Simulation summary

r2SCAN+rVV10 run on CsAu3 in R-3m, no. 166 finished: atomic volume = 30.3 Å3/atom
an independent-particle absorption spectrum (r2SCAN, shifted to HSE06's gap) run on Sc2SnO4 in Pnma, no. 62 finished: IPA birefringence Δn(0) in the static limit = 0.152, spread in the absorption edge across light polarizations = 0.17 eV, zero-frequency IPA refractive index n(0) = 2.34, independent-particle electronic dielectric constant = 5.47, α(589 nm) = 0.00 per μm, birefringence at 589 nm (if below the direct band gap) = 0.218
r2SCAN run on Sm2Zn(SO4)2(TeO3)2 in P-1, no. 2 finished: bulk elastic modulus = 47 GPa
r2SCAN run on SrBiCoTiO6 in P4mm finished: density = 6.39 g/cm3, energy relative to the most stable decomposition products = 66 meV atom⁻¹, atomisation energy per atom = 5.37 eV/atom
r2SCAN with the gap of HSE06, with independent particles run on ReI3 in R-3m, no. 166 finished: extinction coefficient κ of the film at a wavelength of 193 nm = 1.23, thin-film refractive index (n) at λ = 193 nm = 1.82
HSE06 run on PrBO3 in Pnma (remark: 4f moments left out) finished: magnetic moment per atom = 0.00 μ_B/atom
r2SCAN run on Cs2Rb2KTlCd2Ga2Se8 in P2_1, no. 4 finished: ΔEf = -1.10 eV/atom
G0W0 with spin-orbit coupling run on LiBSe2 in I-42d, no. 122 finished: computed energy band gap = 3.34 eV
strained cells' stresses (r2SCAN) run on tetragonal GeO2, temperature: 300, bands: hse06, carriers: electrons, doping: 19 finished: longitudinal elastic constant supplied to AMSET = 450 GPa
Meep, on r2SCAN+U with the gap of HSE06 run on NiPd4O5 in P4_2/m, no. 84 finished: WGP extinction ratio at 365 nm = 21.5 dB, optical transmission through the wire-grid polarizer (WGP) at 365 nm = 69 %
r2SCAN+rVV10 run on CsHg2Cl5 in P2_1/m, no. 11 finished: atomic volume = 29.0 Å3/atom
r2SCAN+rVV10 run on suredaite (PbSnS3), (001) face finished: ionization potential (IP) = 5.71 eV
r2SCAN+U run on CuNb2O6 in Pbcn finished: ΔEf = -2.51 eV/atom
QSGW run on Bi2O2(TeO3) in Aem2 finished: minimum direct band gap (QSGW) = 4.50 eV; vs observed: band gap = 3.21 eV
HSE06 run on NiSnO3 in R-3, no. 148 finished: wavenumber of the most intense Raman band calculated with HSE06 = 649 1/cm, HSE06-calculated scattering efficiency S of the strongest Raman band above 50 cm⁻¹ = 288.5 10⁻⁹ per cm and steradian, total Raman dS/dΩ (HSE06, non-LO modes with ω > 50 cm⁻¹) = 402.7 10⁻⁹ per cm and steradian, fraction of the total integrated Raman intensity in the strongest peak (HSE06) = 72 %, highest Γ-point phonon frequency without LO–TO splitting (HSE06) = 649 1/cm
Boltzmann equation in the hybrid HSE06, with Pt's mass set to 106.4 run on CuPtO2 in Pmna, no. 53, temperature: 300, mass of: Pt, mass: 106.4 (remark: without scattering by spins) finished: lattice thermal conductivity along the b axis at 300 K from the Boltzmann transport equation in HSE06 with the atomic mass of one element changed = 61.81 W/mK, c-axis κL at 300 K (HSE06, phonon BTE, one element's mass modified) = 69.42 W/mK